Calculated properties

r²SCAN+D4, Reuss's bound, as under hydrostatic pressure run on K2Ca(CO3)2 in R-3m finished: bulk modulus B = 50 GPa; vs expt.: bulk modulus 48.8 GPa (single crystal, 298 K, single-crystal synchrotron XRD in helium to 6 GPa)
r²SCAN0 run on alpha-LiAlSi₂O₆ finished: bulk modulus B = 155 GPa; vs expt.: bulk modulus 144 GPa (spodumene HT-C2/c)
r²SCAN+rVV10 run on Ca3Ga3TaSi2O14 in P321 finished: bulk modulus B = 117 GPa
BLYP run on beta-lithium gallate finished: bulk modulus B = 82 GPa
vdW-DF2 run on LaRu4Sb12 in Im-3 finished: bulk modulus B = 68 GPa; vs expt.: bulk modulus 98 GPa
vdW-DF2 run on famatinite-type Cu₃SbSe₄ finished: bulk modulus B = 46 GPa
r²SCAN+D3, Reuss's bound, as under hydrostatic pressure run on rhombohedral antimony telluride finished: bulk modulus B = 28 GPa; vs expt.: bulk modulus 40 GPa (equation of state with B' = 4.0)
r²SCAN+D4 run on face-centered cubic rhodium finished: bulk modulus B = 294 GPa; vs expt.: bulk modulus 276 GPa (fcc)
optB88-vdW run on lillianite (Pb₃Bi₂S₆) finished: bulk modulus B = 52 GPa
vdW-DF3-opt2, Reuss's bound, as under hydrostatic pressure run on niobium triselenide in P2₁/m, #11 finished: bulk modulus B = 44 GPa
AFQMC, under hydrostatic pressure run on CdSiP2 in I-42d, on the r2SCAN structure (remark: in a supercell of 8 atoms, carried to the infinite crystal by the RPA) finished: bulk modulus B = 89 GPa; vs expt.: bulk modulus 97 GPa (chalcopyrite)
AFQMC, under hydrostatic pressure run on ThO2 in Fm-3m, on the r2SCAN structure (remark: in a supercell of 6 atoms, carried to the infinite crystal by the RPA) finished: bulk modulus B = 196 GPa; vs expt.: bulk modulus 193 GPa (fluorite)
vdW-DF2 run on perovskite potassium zinc fluoride finished: bulk modulus B = 70 GPa; vs expt.: bulk modulus 79.97 GPa (cubic perovskite, 295 K, adiabatic, from single-crystal elastic constants, ultrasonic pulse)
B3LYP run on strontium nitrate in Pa3̄, #205 finished: bulk modulus B = 29 GPa; vs expt.: bulk modulus 33.7 GPa (at 293 K)
rVV10 run on rock-salt calcium telluride finished: bulk modulus B = 38 GPa; vs expt.: bulk modulus 42 GPa (NaCl type, mean cation polyhedral modulus, equals crystal's by symmetry)
DFT (LDA) run on cubanite (CuFe₂S₃) in Pnma, #62 (remark: it relaxed far from the starting structure) finished: bulk modulus B = 113 GPa; vs expt.: bulk modulus 55.3 GPa (orthorhombic cubanite, single crystal, 300 K, single-crystal X-ray compression)